crystal; space group; case; theory; result; lab value
Fe4ZnGa3; R-3m; uniaxial strain ε = -2.4% along [1-100]; BEEF-vdW; net spin moment 0.5 μ_B/atom; -
In6GaP7; R3; -; r²SCAN; "elastic constant C13 38.15 GPa; elastic constant C33 136.1 GPa; elastic constant C44 32.41 GPa; isotropic Poisson ratio (VRH) 0.278; empirically predicted hardness HV 5.562 GPa; polycrystalline P-wave velocity 5.075 km s⁻¹"; -
Pd2B; Pnnm; uniaxial strain ε = -1.6% along [010]; r²SCAN; V/N 13 Å^3/atom; unstrained Pd2B (Pnnm): volume = 12.47 Å³/atom (diffraction)
ZrMoWO8; Cm; uniaxial strain ε = -1.5% along [010]; PBEsol; conduction-band effective mass 0.85 m₀; -
Co3AgAu3; I4mm; -; PBEsol; V/N 14 Å^3/atom; -
FeRu2Ga; Fm-3m; at 6 GPa; BLYP; "DOS within ~0.2 eV of EF 0.780 states/eV per atom; average Fermi velocity 3.092 10⁵ m/s; spin polarization P close to the Fermi level 66.90 %; maximum atom-resolved spin moment 2.722 μ_B"; -
BaNiSe2O8; R-3; -; LDA; enthalpy of formation -1.4 eV/atom; -
CoFe8Pt3; P2/m; -; HSEsol; "DOS within ~0.4 eV of EF 0.288 states/eV per atom; spin polarization P close to the Fermi level -36.74 %; maximum atom-resolved spin moment 3.435 μ_B"; -